DFT results

According to rVV10, a sheet of NiPS4 in C2/m (1 layer) has a WF of 5.53 eV.

At the r2SCAN level, ordered Zr₀.₅Ti₀.₅O₂ in I4̄m2, no. 119 shows a computed bandgap of 2.60 eV. As measured, Zr0.5Ti0.5O2 (alloy, Pbcn) has a band gap of 3.65 eV (diffuse reflectance at room temperature).

According to PBE, Cd substituting for Ga in GaAlO3 in R3c (1 in 8) has a substitutional energy of 4.25 eV.

According to r2SCAN, Al₃BiAsSb in P3m1, no. 156 has an a of 4.292 Å, a c of 10.54 Å, a density of 4.803 g cm⁻³, an average nearest-neighbour interatomic distance of 2.586 Å and a shortest nearest-neighbor distance of 2.471 Å.